Formula & Space group & Theory & Remark & Energy of formation [eV per atom] & lab value \\
\hline
Ge$_2$Au$_2$Te$_5$ & P$\bar{3}$m1 & r²SCAN+rVV10 & doubtful: it includes the strain energy of another functional's geometry & 0.00 & - \\
Ca3Al & Fm-3m & revTPSS & - & -0.03 & - \\
BaTaPO$_2$ & P4/mmm & MACE-MPA-0 (machine-learned potential) & - & -2.10 & - \\
SC16 gallium arsenide & - & PBE+D3 & doubtful: it includes the strain energy of another functional's geometry & -0.24 & GaAs (F-43m): formation enthalpy -17 kcal/mol (298 K) \\
HgZn$_3$Se$_2$Te$_2$ & P3m1 & PBEsol+D3(BJ) & - & -0.21 & - \\
Pb2CdH6 & I4/mmm & DFT-PBEsol & - & 0.39 & - \\
h-BN & P63/mmc & vdW-DF-cx & - & -1.51 & formation enthalpy -250 kJ/mol (298 K, NIST-JANAF thermochemical tables) \\
BaSn$_3$O$_4$ & Cm & rev-vdW-DF2 & - & -1.66 & - \\
Lu$_4$AlNbO$_{10}$ & Cc & MACE-MPA-0 (machine-learned potential) & - & -3.45 & - \\
Fe$_7$CoPdNi$_5$ & P4mm & DFT-PBEsol & doubtful & -0.02 & - \\
AuSn$_4$ & Ccce & vdW-DF-C09 & - & -0.11 & AuSn4 (phase not stated): formation enthalpy -9.25 kcal/mol (298.15 K) \\
Si4Sb3Br3 & P21/m & DFT (LDA) & doubtful: it includes the strain energy of another functional's geometry & -0.06 & - \\
cubic Y2O3 & Ia-3 & DFT-PBE & doubtful: it includes the strain energy of another functional's geometry & -3.59 & formation enthalpy -1905.3 kJ/mol (298 K) \\
TiPtS$_2$Se$_2$ & P2/m & DFT (LDA) & - & -0.84 & - \\
PbC & R$\bar{3}$m & PET-OMAD-S (machine-learned potential) & - & 0.99 & - \\
Al2PAs & C2 & DFT-PBE & - & -0.56 & - \\